First-principles data

Calculations on Ga2SiO5 (Pnma) with MACE-MPA-0 (machine-learned potential) (remark: without LO-TO splitting) yield a top optical phonon of 1074 cm⁻¹. With PBEsol, we obtain for Y7AlN8 (Cm) a mean electron mass of 0.51 electron masses. Calculations on ScRuCd2 (Fm-3m) with SevenNet-0 (machine-learned potential) yield a volume of 19.0 Å³ per atom. Calculations on SrSnZr2O6 (Pmm2) with PBEsol (remark: doubtful) yield a hole mass (harmonic mean over directions) of 2.014 m_e. With r2SCAN, we obtain for Ag2V3BiO8 (P2/c) a net moment of 0.14 μB per atom. With r2SCAN, we obtain for MoN (P63/mmc) (+0.8% [0001] uniaxial strain) a mean transverse strain of -0.202 %. With PBEsol, we obtain for SnB2CGe (Ima2) (at 9 GPa) a density of states within about 0.2 eV of the Fermi level of 0.169 states/eV per atom. With PBEsol, we obtain for Sc2ZrO5 (Cmc21) a density of 4.066 g/cm³, a mean distance to the nearest neighbour of 2.032 Å, a lattice constant a of 3.940 Å, a lattice constant b of 10.39 Å, a lattice constant c of 10.42 Å and a mean distance from the Zr site to its 6 nearest neighbours of 2.098 Å. With PBE+U, we obtain for H4FeO2Cl2 (C2/m) a largest spin moment on one atom of 3.611 μB. With Stillinger-Weber (force field), we obtain for Cd2STe (P3m1) ((0001)-plane biaxial strain: +3%) a volume of 30.3 Å³ per atom. Calculations on GeHf5N8 (Pm) with optB86b-vdW (remark: doubtful) yield a hole mass (harmonic mean over directions) of 1.675 m_e. When Nb3Se4 (P63/m) is measured, the volume is 21.48 Å³/atom (diffraction). With vdW-DF, we obtain for Nb3Se4 (P63/m) a volume of 23.3 Å³ per atom. With PBE, we obtain for RbLiTa2O6 (Pmm2) a mean electron mass of 0.49 electron masses. Calculations on Ni3HgIn (P63/mmc) with PBE yield a lattice constant a of 5.285 Å and a lattice constant c of 12.76 Å. With PBE, we obtain for Sc3InN4 (Pm-3m) ((001)-plane biaxial strain: -0.8%) (remark: doubtful) a mean electronic relative permittivity of 11.87 and a long-wavelength refractive index (mean over directions) of 3.446. With PBEsol, we obtain for KCu4Se3 (P4/mmm) an energy of formation of -0.36 eV per atom.